Computed values

orthorhombic LaScO3 was studied in PBE, where its lattice constant a equals 5.835 Å, its lattice constant b equals 8.145 Å and its lattice constant c equals 5.698 Å. In experiments on it, a = 5.791, b = 8.095, c = 5.68 Å (diffraction, on the paper's own axes).
Within SCAN, Na3WO4Cl (No. 129) is found to have a lattice constant a of 7.419 Å and a lattice constant c of 5.271 Å. In the lab, it shows a = 7.518, c = 5.36 Å (293 K, diffraction).
DyCuGe (No. 186) was studied in PBE+D3, where its lattice constant a equals 4.225 Å and its lattice constant c equals 7.056 Å. In experiments on it, a = 4.231, c = 7.179 Å (polycrystal, 300 K, powder XRD).
NaYbP2S6 (No. 2) was studied in PBE0, where its lattice constant a equals 6.939 Å, its lattice constant b equals 7.105 Å, its lattice constant c equals 9.174 Å, its cell angle α equals 86.69 degrees, its cell angle β equals 88.04 degrees and its cell angle γ equals 88.06 degrees.
Within rVV10, Gd4GaSbS9 (Aea2) is found to have a lattice constant a of 13.721 Å, a lattice constant b of 14.061 Å and a lattice constant c of 14.258 Å. Measurements on it find a = 13.573, b = 13.896, c = 14.098 Å (293 K, diffraction, on the paper's own axes).
Within BEEF-vdW, MgB4 (Pnma) is found to have a lattice constant a of 5.496 Å, a lattice constant b of 4.399 Å and a lattice constant c of 7.417 Å. In the lab, it shows a = 5.464, b = 4.428, c = 7.472 Å (diffraction, on the paper's own axes).
CsCl-type CsI (No. 221) was studied in r²SCAN, where its lattice constant a equals 4.611 Å. Experimentally, it has a = 4.56 Å (CsCl type).
Within HSE06, Tl2CeP2S7 (No. 14) is found to have a lattice constant a of 9.763 Å, a lattice constant b of 6.780 Å, a lattice constant c of 21.159 Å and a cell angle β of 110.06 degrees.
Within revPBE, B2 YAu (No. 221) is found to have a lattice constant a of 3.631 Å. Experiment gives it a = 3.559 Å (CsCl type, 298 K).
Within r2SCAN0, AgAlTe2 (No. 122) is found to have a lattice constant a of 6.383 Å and a lattice constant c of 11.979 Å. Experimentally, it has a = 6.296, c = 11.83 Å (diffraction).
phenakite (Be2SiO4) was studied in rVV10, where its lattice constant a equals 12.588 Å and its lattice constant c equals 8.337 Å. In the lab, Be2SiO4 (R-3) shows a = 12.45, c = 8.23 Å (phenakite).
rock salt SrTe (No. 225) was studied in vdW-DF3-opt2, where its lattice constant a equals 6.640 Å. In the lab, it shows a = 6.66 Å (NaCl type, 298 K).
Within rVV10, Si-wadeite (K2Si4O9) is found to have a lattice constant a of 6.655 Å and a lattice constant c of 9.629 Å. In experiments on K2Si4O9 (P63/m), a = 6.612, c = 9.51 Å (high-pressure phase K2SiSi3O9).
Within r2SCAN+D3, Sb5O7I (No. 14) is found to have a lattice constant a of 6.790 Å, a lattice constant b of 12.697 Å, a lattice constant c of 13.505 Å and a cell angle β of 121.19 degrees.
marcasite-type RuSb2 was studied in r2SCAN-L, where its lattice constant a equals 6.006 Å, its lattice constant b equals 6.752 Å and its lattice constant c equals 3.233 Å. Experimentally, it has a = 5.951, b = 6.674, c = 3.179 Å (X-ray diffraction, on the paper's own axes).
EuIr2Si2 (No. 139) was studied in PBE+D3, where its lattice constant a equals 4.076 Å and its lattice constant c equals 10.038 Å. Measurements on it find a = 4.066, c = 10.022 Å (10 K, synchrotron powder diffraction).
AlB2-type VB2 was studied in revPBE, where its lattice constant a equals 3.008 Å and its lattice constant c equals 3.041 Å. In the lab, it shows a = 2.998 Å.
B11 TiAu was studied in BLYP, where its lattice constant a equals 3.407 Å and its lattice constant c equals 6.230 Å. In experiments on it, a = 3.335, c = 6.028 Å.
Within optB88-vdW, CaI2 (No. 164) is found to have a lattice constant a of 4.470 Å and a lattice constant c of 6.966 Å. As measured, it has a = 4.502 Å (CdI2 type).
Within vdW-DF-cx, CrOCl (No. 59) is found to have a lattice constant a of 3.147 Å, a lattice constant b of 3.851 Å and a lattice constant c of 7.857 Å. As measured, it has a = 3.179 Å (on the paper's own axes).
Within revPBE+D3, α-WB (No. 141) is found to have a lattice constant a of 3.106 Å and a lattice constant c of 16.798 Å. Measurements on it find a = 3.13, c = 16.96 Å (Bg).
CsCdAuS2 (No. 67) was studied in SCAN, where its lattice constant a equals 6.690 Å, its lattice constant b equals 14.031 Å and its lattice constant c equals 6.068 Å. Measurements on CsCdAuS2 (Cmme) find a = 6.583, b = 14.055, c = 6.037 Å (diffraction, on the paper's own axes).
Within AM05, O'3-NaNiO2 (C2/m) is found to have a lattice constant a of 5.424 Å, a lattice constant b of 2.820 Å, a lattice constant c of 5.558 Å and a cell angle β of 111.26 degrees. In the lab, it shows a = 5.319, b = 2.845, c = 5.583 Å (Rietveld refinement of powder X-ray and neutron diffraction, on the paper's own axes).
Within revPBE, Li3NiCoMnO6 (No. 5) is found to have a lattice constant a of 5.047 Å, a lattice constant b of 8.695 Å, a lattice constant c of 5.109 Å and a cell angle β of 109.36 degrees.
Within BLYP, Ba3Er2P4S16 (No. 60) is found to have a lattice constant a of 19.958 Å, a lattice constant b of 10.662 Å and a lattice constant c of 13.024 Å. In experiments on it, a = 19.078, b = 10.241, c = 12.568 Å (293 K, diffraction, on the paper's own axes).
tetragonal KN3 (I4/mcm) was studied in HSE06+D3, where its lattice constant a equals 6.056 Å and its lattice constant c equals 6.959 Å. When it is measured, a = 6.09, c = 7.056 Å (tetragonal, 298 K).
Within LDA, Na2Ti2As2O (No. 139) is found to have a lattice constant a of 3.979 Å and a lattice constant c of 14.948 Å. In experiments on Na2Ti2As2O (I4/mmm), a = 4.07, c = 15.288 Å.
tetragonal Heusler Rh2FeSn was studied in revPBE, where its lattice constant a equals 4.176 Å and its lattice constant c equals 7.110 Å. In experiments on it, a = 4.15, c = 6.91 Å.
Pb7Bi4Se13 (No. 12) was studied in vdW-DF3-opt2, where its lattice constant a equals 14.146 Å, its lattice constant b equals 4.242 Å, its lattice constant c equals 23.646 Å and its cell angle β equals 96.80 degrees. In experiments on it, a = 13.991, b = 4.262, c = 23.432 Å (300 K, on the paper's own axes).
Within PBEsol, zinc blende AlN is found to have a lattice constant a of 4.378 Å. In the lab, AlN (F-43m) shows a = 4.373 Å (zincblende).
Zn2P2S6 (C2/m) was studied in r2SCAN0, where its lattice constant a equals 5.962 Å, its lattice constant b equals 10.327 Å, its lattice constant c equals 7.001 Å and its cell angle β equals 106.41 degrees. Experimentally, Zn2P2S6 (C2/m) has a = 5.98, b = 10.347, c = 6.806 Å (295 K, powder XRD, on the paper's own axes).
Within rev-vdW-DF2, ErPt3 (No. 221) is found to have a lattice constant a of 4.073 Å. Experimentally, ErPt3 (Pm-3m) has a = 4.05 Å (ordered Cu3Au type).